Ni2Ge [Pnma], (100) surface, 7.7 Å film by DFT (PBE) => average nearest-neighbour interatomic distance 2.375 Å, separation of the film's two opposite outermost atomic planes 6.629 Å, smallest interatomic separation 2.327 Å
(110)-oriented zinc-blende gallium(III) phosphide surface, film thickness 3.8 Å by revPBE => calculated energy gap 1.92 eV [lab value: bulk GaP (F-43m): band gap = 2.26 eV (300 K)]
Zn<sub>2</sub>SSe [P3m1, No. 156] by DFT (PBEsol) => a 3.878 Å, unit-cell edge length c 6.375 Å, density ρ 4.836 g/cc, average nearest-neighbour interatomic distance 2.350 Å, smallest interatomic separation 2.319 Å
(100)-oriented LiBaGaP<sub>2</sub> surface [I-4m2, No. 119], film thickness 7.9 Å by HSE06@PBE => ionization energy 4.23 eV
Sc<sub>4</sub>InN<sub>5</sub> [I4/m, No. 87] by AM05 => calculated minimum direct band gap 1.428 eV
Y2ScGaN4 [R-3m] by DFT (r2SCAN) => a 3.310 Å, unit-cell edge length c 31.64 Å
β-quartz germanium oxide by DFT (LDA) (remark: doubtful) => directional harmonic mean hole mass ⟨1/m<sub>h</sub>*⟩⁻¹ 3.407 m_e
Ba2SrPt3Sb3 [R32], (10-10) surface, 9.1 Å film by optB88-vdW => WF 3.20 eV
(10-11)-oriented rhenium surface [P6<sub>3</sub>/mmc, No. 194], film thickness 8.7 Å by DFT (PBEsol) => density of electronic states g(E) within roughly 0.2 eV on either side of the Fermi level 0.772 states/eV per atom
(10-11)-oriented nickel monoaluminide surface [P6/mmm, No. 191], film thickness 7.6 Å by DFT (LDA) => WF 4.52 eV [lab value: NiAl (CsCl structure (B2), Pm-3m): work function = 4.81 eV ((110) face, photoemission low-energy cutoff)]
GaB<sub>2</sub>As<sub>3</sub> [P3m1, No. 156], neutral B<sub>As</sub> center (site 5 of 6), vs. pure elements, 36 atoms/cell by DFT (LDA) (remark: doubtful: it includes the strain energy of another functional's geometry) => formation energy E<sub>f</sub> 2.16 eV
GaAlAs2 [Pmn21], (100) surface, 8.1 Å film by HSE06@PBE => ionization energy 5.56 eV